Simulation summary

When TiGe2 [P6/mmm] is calculated with DFT-PBEsol (remark: doubtful), the density of states at the Fermi level is 0.565 states/eV per atom. We ran DFT-PBEsol on Pd3As [#82] (at the lattice parameters of Pd3P) and found that its density of states within about 0.4 eV of the Fermi level is 0.384 states/eV per atom. When BeKSb [#194] is calculated with DFT-PBEsol, the electron effective mass is 0.46 electron masses. When HfGeW2O10 [#25] is calculated with DFT-PBEsol, the lattice constant a is 3.735 Å, the lattice constant b is 7.373 Å, the lattice constant c is 6.373 Å, the density is 7.369 g/cm³ and the mean distance to the nearest neighbour is 1.849 Å. When CsLuC2O6 [C2/c] (-2% uniaxial strain along [100]) is calculated with DFT-r2SCAN, the volume is 15.1 Å³ per atom. We ran DFT-PBEsol on WCoP [#62] (+3.6% shear deformation between [010] and [001]) and found that its calculated band gap is 0.00 eV. When GaIn3Se3S [#156] (P = 2 GPa) is calculated with rVV10, the volume is 27.2 Å³ per atom. We ran revPBE on sodium bismuth sulfide [#166] and found that its calculated band gap is 1.46 eV. As measured, NaBiS2 (alloy, Fm-3m) has a band gap of 1.4 eV (nanostructure, optical absorption).